Simulation summary

* CrMo₃N₄ in P2/m, +2% biaxial strain in the (001) plane: PBEsol (remark: doubtful) atomic volume 10 Å3/atom
* Zn3P2O8 in C2/c, +0.8% uniaxial strain along [010]: PBE atomic volume 14 Å3/atom; vs expt.: unstrained Zn3P2O8 (C2/c): volume = 12.80 Å³/atom (diffraction)
* TaNbC2 in P4/mmm: PET-OMat-S (machine-learned potential) atomic volume 11 Å3/atom
* Na₆CSe in P6̄m2: MACE-MPA-0 (machine-learned potential) min. optical phonon freq. at Γ (imag. as negative) -61.04 cm⁻¹
* SnCd₇S₄Se₄ in Cmmm: MACE-MPA-0 (machine-learned potential) formation energy -0.5 eV per atom
* Ni₄Pt₂FeCo in Pmmm, -0.8% biaxial strain in the (001) plane: EAM (force field) strain energy per atom 0.722 meV/atom, average in-plane stress (tensile positive) -1.272 GPa
* In₂GeSnO₇ in Cm: RPBE (remark: doubtful: it includes the strain energy of another functional's geometry) formation energy -1.4 eV per atom
* MgZnNF in P-6m2, -3% biaxial strain in the (0001) plane, other dimensions held: SevenNet-0 (machine-learned potential) min. optical phonon freq. at Γ (imag. as negative) -57.79 cm⁻¹
* Ag₅Ge₂ in R3̄m, -0.5% biaxial strain in the (10-10) plane: RPBE electronic density of states near the Fermi level (within about 0.2 eV) 0.312 states/eV per atom
* Sb₂SeTe₂ in R3m, -0.8% biaxial strain in the (0001) plane: PBE+D4 strain energy per atom 0.938 meV/atom, average in-plane stress (tensile positive) -0.640 GPa
* Pb₂TeSeO₆ in Pm, on the lattice of Ba2TeSeO6: PBEsol computed electronic band gap 2.5 eV
* AlGaO₃ in Pmn2₁, +1% biaxial strain in the (001) plane: PBEsol cell parameter a 3.091 Å, b 4.736 Å, lattice parameter c 9.868 Å, D_calc 3.327 g cm⁻³, average nearest-neighbor distance 1.745 Å, shortest Al–X distance (X in the first shell) 1.682 Å
* GST124 (GeSb₂Te₄), 2D slab: rSCAN (remark: doubtful) ionisation energy 4.7 eV
* PtAg in P6̄m2, on the lattice of AgAl: PBE computed electronic band gap 0.0 eV
* R8 Ge in R-3: GFN1-xTB (tight binding) electronic density of states near the Fermi level (within about 0.2 eV) 0.089 states/eV per atom, G_H 34.15 GPa, Hill-averaged Young's modulus 86.08 GPa, relative energy ΔE vs. the lonsdaleite-type polymorph 147.1 meV/atom, ν_H 0.260, empirical Vickers hardness estimate 5.157 GPa; vs expt.: Ge (Fd-3m): shear modulus = 54.5 GPa (isotropic aggregate from single-crystal elastic data), Young's modulus = 141 GPa (orientation average); Ge (diamond, Fd-3m): Poisson's ratio = 0.27 (300 K), Knoop hardness = 800 kgf/mm² (298 K)
* GaAs in P63mc, on the lattice of InAs: PBEsol0 computed lowest direct band-gap energy E_dir 0.506 eV; vs expt.: unstrained GaAs (F-43m): band gap = 1.4 eV (300 K)
* PtIrSi₂ in Pmm2: PBE formation energy -0.6 eV per atom
* Sn₂Cs₂Cl₃Br₃ in P4̄m2: PBE formation energy -1.4 eV per atom
* Sc2InAl2N5 in R3m, R3m order with 12% unlike pairs: PBEsol formation energy -1.3 eV per atom
* MnAgRb₂F₆ in Fm3̄m: PBE+U atomic volume 17 Å3/atom
* lead pyrovanadate (Pb₂V₂O₇) in Fd3̄m: PBE (remark: without LO-TO splitting) highest phonon wavenumber at q = 0 (without LO–TO splitting) 666 cm⁻¹
* AuInO in P4̄2m, at 6 GPa: PBEsol (remark: doubtful) cell parameter a 5.012 Å, lattice parameter c 8.707 Å, average nearest-neighbor distance 2.056 Å, shortest O–X distance (X in the first shell) 1.990 Å
* CuBiSbCl in P3m1: LDA electron effective mass m* 0.29 m_0
* platinum dialuminide (PtAl₂) in I4/mmm: LDA electronic density of states near the Fermi level (within about 0.2 eV) 0.234 states/eV per atom, average band velocity magnitude at E_F 9.673 10⁵ m/s